Computed values

Q: What does DFT-PBEsol give for BaCl$_4$Sr (#123)?
A: The ρ$_{calc}$ is 3.442 g/cm³, the ⟨d$_{NN}$⟩ is 3.036 Å, the average bond length from Sr to its 8 closest atoms is 3.023 Å and the average bond length from Ba to its 8 closest atoms is 3.104 Å.

Task: estimate the DFT-PBEsol result for Al$_4$Pt (#139).
Answer: ρ$_{calc}$ 6.500 g/cm³, ⟨d$_{NN}$⟩ 2.733 Å, a 2.839 Å, cell length c 19.20 Å and mean Pt-site bond distance (CN = 12) 2.721 Å

Q: What does DFT-PBEsol give for GePdTi (#216)?
A: The ρ$_{calc}$ is 7.399 g/cm³, the ⟨d$_{NN}$⟩ is 2.548 Å, the a is 5.884 Å and the mean Pd-site bond distance (CN = 8) is 2.548 Å.

Task: estimate the DFT-PBEsol result for Li$_8$O$_6$Pt (#148).
Answer: ρ$_{calc}$ 4.570 g/cm³, ⟨d$_{NN}$⟩ 1.915 Å, a 5.405 Å, cell length c 14.93 Å and mean Pt-site bond distance (CN = 6) 2.058 Å
When Li8O6Pt (R-3) is measured, a = 5.415, c = 15.014 Å (X-ray diffraction).

Task: estimate the DFT-PBEsol result for O3-type sodium cobalt oxide.
Answer: ρ$_{calc}$ 5.080 g/cm³, ⟨d$_{NN}$⟩ 2.024 Å, a 2.890 Å, cell length c 15.44 Å and average bond length from Na to its 6 closest atoms 2.320 Å
In experiments on it, a = 2.88, c = 15.58 Å (rhombohedral, ABCABC oxygen packing, powder).

Q: What does DFT (r2SCAN) give for Ag$_2$AuSb (#156)?
A: The ρ$_{calc}$ is 11.12 g/cm³, the ⟨d$_{NN}$⟩ is 2.914 Å, the a is 3.110 Å, the cell length c is 9.528 Å and the mean Sb-site bond distance (CN = 12) is 3.113 Å.

Q: What does DFT (r2SCAN) give for ZrTiHf2N4 (I-4m2)?
A: The ρ$_{calc}$ is 10.16 g/cm³, the ⟨d$_{NN}$⟩ is 2.231 Å, the a is 4.486 Å, the cell length c is 8.969 Å and the mean Hf-site bond distance (CN = 6) is 2.238 Å.

Q: What does DFT (r2SCAN) give for In2AlSbAs2 (I-4m2)?
A: The ρ$_{calc}$ is 5.137 g/cm³, the ⟨d$_{NN}$⟩ is 2.604 Å, the a is 4.321 Å, the cell length c is 18.29 Å and the mean Sb-site bond distance (CN = 4) is 2.777 Å.

Q: What does DFT-PBEsol give for A15 SnV$_3$?
A: The ρ$_{calc}$ is 7.662 g/cm³, the ⟨d$_{NN}$⟩ is 2.523 Å, the a is 4.901 Å and the mean Sn-site bond distance (CN = 12) is 2.740 Å.
Experiment gives SnV3 (Pm-3n) a = 4.96 Å (X-ray diffraction).

Q: What does DFT-PBEsol give for AlGaSb$_2$ (#166)?
A: The ρ$_{calc}$ is 6.078 g/cm³, the ⟨d$_{NN}$⟩ is 2.845 Å, the a is 3.981 Å, the cell length c is 20.32 Å and the mean Sb-site bond distance (CN = 6) is 2.855 Å.

Q: What does DFT (r2SCAN) give for hexagonal sodium antimonide?
A: The ρ$_{calc}$ is 2.728 g/cm³, the ⟨d$_{NN}$⟩ is 3.112 Å, the a is 5.319 Å, the cell length c is 9.478 Å and the mean radius of the first coordination shell around the sodium site is 3.380 Å.
Measurements on it find a density of 2.67 g/cm³ (Na3As type) and a = 5.366 Å.

Q: What does DFT-PBEsol give for β-MgPd$_3$?
A: The ρ$_{calc}$ is 9.576 g/cm³, the ⟨d$_{NN}$⟩ is 2.762 Å, the a is 3.906 Å and the mean Mg-site bond distance (CN = 12) is 2.762 Å.

Task: estimate the DFT-PBEsol result for N$_4$Ti$_3$Zr (#65).
Answer: ρ$_{calc}$ 6.064 g/cm³, ⟨d$_{NN}$⟩ 2.125 Å, a 6.079 Å, cell parameter along the b axis 8.605 Å, cell length c 3.045 Å and mean Zr-site bond distance (CN = 6) 2.206 Å

Q: What does DFT-PBEsol give for K3NaF4 (Pm-3m)?
A: The ρ$_{calc}$ is 2.566 g/cm³, the ⟨d$_{NN}$⟩ is 2.596 Å, the a is 5.192 Å, the average bond length from Na to its 6 closest atoms is 2.596 Å and the average bond length from K to its 6 closest atoms is 2.596 Å.

Task: estimate the DFT-PBEsol result for Pb$_4$S$_3$Te (#221).
Answer: ρ$_{calc}$ 7.886 g/cm³, ⟨d$_{NN}$⟩ 3.026 Å, a 6.052 Å, average bond length from Te to its 6 closest atoms 3.026 Å and average bond length from S to its 6 closest atoms 3.026 Å

Task: estimate the DFT-PBEsol result for Ca$_3$PbSe$_4$ (#221).
Answer: ρ$_{calc}$ 5.087 g/cm³, ⟨d$_{NN}$⟩ 2.972 Å, a 5.944 Å, average bond length from Ca to its 6 closest atoms 2.972 Å and average bond length from Pb to its 6 closest atoms 2.972 Å

Task: estimate the DFT-PBEsol result for Mg$_3$S$_2$ (#155).
Answer: ρ$_{calc}$ 2.210 g/cm³, ⟨d$_{NN}$⟩ 2.544 Å, a 6.082 Å, cell length c 9.645 Å and mean Mg-site bond distance (CN = 8) 2.968 Å

Task: estimate the DFT-PBEsol result for dolomite-type B$_2$MgO$_6$Sn.
Answer: ρ$_{calc}$ 4.499 g/cm³, ⟨d$_{NN}$⟩ 1.524 Å, a 4.729 Å, cell length c 14.90 Å and mean Mg-site bond distance (CN = 6) 2.104 Å
Experiment gives B2MgO6Sn (R-3) a = 4.707, c = 14.93 Å (diffraction).

Q: What does DFT-PBEsol give for Ta (Im-3m)?
A: The ρ$_{calc}$ is 17.01 g/cm³, the ⟨d$_{NN}$⟩ is 2.842 Å, the a is 3.281 Å and the mean Ta-site bond distance (CN = 8) is 2.842 Å.
In experiments on Ta (Im-3m), the density is 16.7 g/cm³ and a = 3.306 Å (bcc, 293 K).

Q: What does DFT-PBEsol give for zinc-blende GaSb (F-43m) (-2% biaxial strain in the (001) plane)?
A: The ρ$_{calc}$ is 5.711 g/cm³, the ⟨d$_{NN}$⟩ is 2.625 Å, the shortest bond length from Ga to its first coordination sphere is 2.625 Å, the longest Ga–neighbour distance in the first coordination sphere is 2.625 Å and the relative change in the (001) interplanar spacing is 1.718 %.
Measurements on unstrained GaSb (cubic, F-43m) find a density of 5.61 g/cm³.

Task: estimate the DFT-PBEsol result for Cl$_4$Cs$_3$K (#221).
Answer: ρ$_{calc}$ 3.079 g/cm³, ⟨d$_{NN}$⟩ 3.394 Å, a 6.787 Å, average bond length from K to its 6 closest atoms 3.394 Å and average bond length from Cs to its 6 closest atoms 3.394 Å

Q: What does DFT-PBEsol give for rock-salt calcium telluride (#225)?
A: The ρ$_{calc}$ is 4.472 g/cm³, the ⟨d$_{NN}$⟩ is 3.146 Å, the a is 6.292 Å and the mean Ca-site bond distance (CN = 6) is 3.146 Å.
Experiment gives it a density of 4.33 g/cm³ (B1) and a = 6.345 Å (rocksalt).

Q: What does DFT-PBEsol give for zinc-blende ZnSe (#216) (+2% biaxial strain in the (110) plane)?
A: The ρ$_{calc}$ is 5.238 g/cm³, the ⟨d$_{NN}$⟩ is 2.450 Å, the shortest bond length from Se to its first coordination sphere is 2.450 Å, the longest Se–neighbour distance in the first coordination sphere is 2.468 Å and the relative change in the (110) interplanar spacing is -1.419 %.
As measured, unstrained ZnSe (cubic, F-43m) has a density of 5.26 g/cm³.

Task: estimate the DFT-PBEsol result for lead dihydride (#136).
Answer: ρ$_{calc}$ 7.498 g/cm³, ⟨d$_{NN}$⟩ 2.212 Å, a 4.955 Å, cell length c 3.774 Å and mean Pb-site bond distance (CN = 6) 2.262 Å